K2NaInAs2 (Ibam): theory against experiment

Volume: calculated: r²SCAN+rVV10 28.7 Å³/atom; GGA-PBE 30.3 Å³/atom; PET-MAD-S 1.6+D3(BJ) (machine-learned potential) 28.28 Å³/atom; HSE 29.55 Å³/atom; HSEsol 28.62 Å³/atom; r²SCAN+D3(BJ) 28.44 Å³/atom; GGA-PBEsol 29.06 Å³/atom | expt.: 29.26 Å³/atom (diffraction)